Calculated properties

With SevenNet-l3i5 (machine-learned potential), we obtain for tetragonal Ti4Ru5Al [P4/mmm, no. 123] a compression modulus of 252 GPa. Calculations on tetragonal carbon disulfide [P4_2/mnm, no. 136] (at 0.5 GPa) with rVV10 yield a stiffness matrix element C11 of 11.23 GPa, a stiffness matrix element C12 of 11.02 GPa, a stiffness matrix element C13 of 9.31 GPa, a stiffness matrix element C33 of 15.81 GPa and a stiffness matrix element C44 of 4.29 GPa. With r2SCAN, we obtain for LuAu3As2 [C2/m] (at 10 GPa) a density of states within about 0.4 eV of the Fermi energy of 0.176 states/eV per atom. Calculations on Ba3GaAlSn2 [Imm2] with vdW-DF-cx yield a density of states within about 0.2 eV of the Fermi energy of 0.366 states/eV per atom. With r2SCAN+D3(BJ), we obtain for monoclinic TaWV2C4 [C2/m, no. 12] (remark: doubtful: the average over energy may be far from the value at the Fermi level itself, and can even change the other way) a density of states within about 0.2 eV of the Fermi energy of 0.417 states/eV per atom. Calculations on TiNiSi3 [Cmmm] with PBEsol yield a compression modulus of 152 GPa. Calculations on tetragonal Zr2Ti2BiSb [I4mm, no. 107] with PBEsol yield a density of states within about 0.2 eV of the Fermi energy of 0.641 states/eV per atom, a shear modulus (VRH average) of 42.91 GPa, a Hill-averaged Young's modulus of 115.0 GPa, a stiffness matrix element C11 of 157.9 GPa, a stiffness matrix element C12 of 100.6 GPa and a stiffness matrix element C13 of 92.51 GPa. Calculations on orthorhombic C4H10N2O2 [Pnma, no. 62] (+0.8% biaxial strain in the (100) plane) with HSE06+D3 yield an a of 9.295 Å, a lattice parameter b of 9.329 Å, a c-axis length of 7.874 Å, a density of 1.149 g/cc, an average distance from each atom to its closest neighbor of 1.111 Å and a minimum distance from O to its nearest neighbors of 1.262 Å. When C4H10N2O2 (Pnma) is measured, a = 10.051, b = 9.213, c = 7.795 Å (293 K, diffraction, on the paper's own axes). Calculations on orthorhombic Na2Ge4O9 [Pca2_1, no. 29] with r2SCAN yield a lowest zone-centre optic mode frequency (negative when imaginary) of 22.20 cm⁻¹, an average high-frequency dielectric constant of 3.066 and a n∞ (orientational average) of 1.751. As measured, Na2Ge4O9 (P63/m) has a refractive index of 1.731 (single crystal, in the basal plane). With rSCAN, we obtain for orthorhombic BrI [Cmcm, no. 63] a directional harmonic mean hole mass ⟨1/mh*⟩⁻¹ of 1.458 m_e. Calculations on monoclinic Mg2V3O8 [C2/m, no. 12] (-3% biaxial strain in the (001) plane) with PBEsol yield a magnetic moment per atom of 0.08 μB per atom. With MACE-MPA-0+D3(BJ) (machine-learned potential), we obtain for tetragonal Cs3Cu2I [P4/mmm, no. 123] (remark: without LO-TO splitting) an ω_max(Γ) of 110 cm⁻¹. Calculations on monoclinic LiSc2OsO6 [P2_1/c, no. 14] (+1.5% biaxial strain in the (001) plane) with r2SCAN yield a longest Li bond length in the first coordination shell of 2.089 Å and a strain perpendicular to the (001) plane of -2.279 %. With PBEsol, we obtain for trigonal CaPbTeO6 [P312, no. 149] (on the lattice of SrPbTeO6) a CBM effective mass of 0.39 m_e. With PBEsol, we obtain for beta-USi2 [P6/mmm] (+2% biaxial strain in the (10-10) plane) an average volume per atom of 17.7 Å³/atom. Measurements on unstrained USi2 (P6/mmm) find a volume of 20.08 Å³/atom (diffraction). With HSE06, we obtain for BaMoSe3 [P63/mmc] (at 4 GPa) a magnetic moment per atom of 0.32 μB per atom. With vdW-DF-cx, we obtain for cubic Sr2BiTaO6 [Fm-3m, no. 225] a CBM effective mass of 0.58 m_e. With PET-OMat-S (machine-learned potential), we obtain for tetragonal Ba4Cu8SnBiAs6 [I-42m, no. 121] (remark: without LO-TO splitting) an ω_max(Γ) of 178 cm⁻¹. With PET-OMat-S (machine-learned potential), we obtain for cubic Au3Sn [Fm-3m, no. 225] an average volume per atom of 19.8 Å³/atom. With MS-B86bl, we obtain for orthorhombic Zr2Al3 [Fdd2, no. 43] (-3% biaxial strain in the (001) plane, other dimensions held) a density of states within about 0.2 eV of the Fermi energy of 0.508 states/eV per atom, a total energy per atom referenced to zero strain of 30.68 meV atom⁻¹ and a direction-averaged in-plane stress σip (positive for tension) of -9.353 GPa. Calculations on Cd2Pb3Sn3S8 [Pmm2] (+0.5% uniaxial strain along [100]) with SOGGA yield a theoretical energy gap of 0.00 eV. With r2SCAN, we obtain for rhombohedral Ti2Al3Ir3 [R-3m, no. 166] a density of states within about 0.4 eV of the Fermi energy of 0.418 states/eV per atom, a shear modulus (VRH average) of 115.0 GPa, a Hill-averaged Young's modulus of 287.3 GPa, a stiffness matrix element C11 of 375.1 GPa, a stiffness matrix element C12 of 101.6 GPa and a stiffness matrix element C13 of 96.44 GPa. Calculations on TaRuP [Pnma] with AM05 (remark: doubtful: it includes the strain energy of another functional's geometry) yield a formation energy per atom of -0.88 eV/atom. Calculations on tetragonal CoAu3 [I4/mmm, no. 139] with LDA (remark: not the ground state) yield a stiffness matrix element C12 of 185.6 GPa, a stiffness matrix element C13 of 185.5 GPa, a stiffness matrix element C33 of 230.4 GPa, a stiffness matrix element C44 of 60.27 GPa, a maximum site-projected spin moment of 1.633 μB and a magnetocrystalline anisotropy energy (positive for an easy axis) of 0.069 meV atom⁻¹.